C6H4CrErNO6 (P212121): theory against experiment

### Volume
| source | value | notes |
|---|---|---|
| r2SCAN+rVV10 | 11.2 Å³/atom | calculated |
| measured | 11.57 Å³/atom | 298 K, diffraction |